Simulation summary

monoclinic TbGeSe3 (P21/c, monoclinic) by r²SCAN+D4 => volume per atom 23.1 Å³ per atom
trigonal SrMnSeO6 (P312, trigonal) by r²SCAN+U => volume per atom 12.6 Å³ per atom
perovskite CaRhO3 (Pnma, orthorhombic) by r2SCAN => volume per atom 11.3 Å³ per atom
monoclinic YNbO4 (P2/c, monoclinic) by r2SCAN => volume per atom 12.2 Å³ per atom; vs measured: YNbO4 (C2/c): volume 12.36 Å³/atom (diffraction)
tetragonal CuAlTe2 (P-42m, tetragonal) by r²SCAN+rVV10 => volume per atom 26.4 Å³ per atom
tetragonal Sc5N7 (P4/mmm, tetragonal) by r²SCAN+rVV10 => volume per atom 12.3 Å³ per atom
monoclinic Mn2FeN3 (C2/c, monoclinic) by r2SCAN => volume per atom 10.6 Å³ per atom
cubic CaNiSb (F-43m, cubic) by r2SCAN => volume per atom 21.8 Å³ per atom